NaCsS [P4/nmm], under 0.5 GPa / PBEsol / volume per atom: 28.7 A^3/atom; vs experiment: NaCsS (P4/nmm) at ambient pressure: volume = 30.43 Å³/atom (diffraction)
GaLiSb [P6_3/mmc] / PET-OMAD-S (machine-learned potential) / volume per atom: 20.2 A^3/atom
NaNCO [R3m] / vdW-DF-C09 / volume per atom: 13.8 A^3/atom; vs experiment: volume = 13.93 Å³/atom (diffraction)
Sn2Ag [Fm-3m] / PW91 / volume per atom: 26.3 A^3/atom
AgCuI2 [P-4m2] / PBEsol / volume per atom: 29.7 A^3/atom
NaAgBr2 [P4/mmm] / PBE / volume per atom: 25.9 A^3/atom
half-Heusler ZrCoSb [F-43m] / r²SCAN / volume per atom: 18.6 A^3/atom
Al2InP3 [I-4m2] / SCAN / volume per atom: 22.0 A^3/atom